First-principles data

Formula; Space group; System; lab value; Method; Remark; Result
Lu3NiPd2Ga3; P-62m; -; -; r²SCAN; -; bulk modulus 112 GPa
P3O4F5; No. 8; -; -; HSE06; -; calculated band gap 6.5 eV
VBr4; P-43m; -; -; r2SCAN+U; -; calculated band gap 0.8 eV
niobium vanadium silicide NbVSi; No. 62; -; -; the RPA on formation and cohesion (on PBEsol's orbitals); -; formation energy by the RPA -0.66 eV per atom
praseodymium nitride PrN; No. 194; -; -; PBE; 4f moments left out; magnetic moment 0.0 μB per atom
CoOsS4; P21/c; -; -; r²SCAN; -; magnetic moment 0.2 μB per atom
Zr-Ti-Bi compound ZrTiBi; No. 139; -; -; r²SCAN; -; "density 8.76 g/cm³; cohesive energy 4.58 eV/atom; states at Fermi level 0.467 per eV per atom"
rubidium tin bromide RbSnBr3; No. 62; -; -; HSE06; -; calculated band gap 1.6 eV
rock-salt LaTe; -; compare: elements; volume = 33.32 Å³/atom (diffraction), formation enthalpy = -1.447 eV/atom (298 K, Knudsen effusion mass spectrometry); RPBE; -; "volume in RPBE 35.07 Å³ per atom; formation energy in RPBE -1.559 eV per atom"
strontium platinum antimonide SrPtSb; No. 194; -; -; r²SCAN; -; formation energy -1.1 eV per atom
Li3Al2P3O12; No. 1; -; -; r²SCAN; -; formation energy -2.7 eV per atom
Ti-Cu-Ag compound Ti2CuAg; No. 51; -; -; optB86b-vdW; -; volume 16 Å³ per atom
thallium gold telluride TlAuTe3; No. 15; -; -; HSE06; -; calculated band gap 1.0 eV
Li2OsIr3; P63/mmc; -; -; r²SCAN; -; "density 15.67 g/cm³; cohesive energy 5.50 eV/atom; states at Fermi level 0.92 per eV per atom"
rubidium cadmium indium phosphide RbCdIn2P3; No. 131; -; -; r²SCAN; -; magnetic moment 0.0 μB per atom
lithium scandium titanium oxide LiScTiO4; No. 5; -; -; r2SCANh; -; formation energy -3.3 eV per atom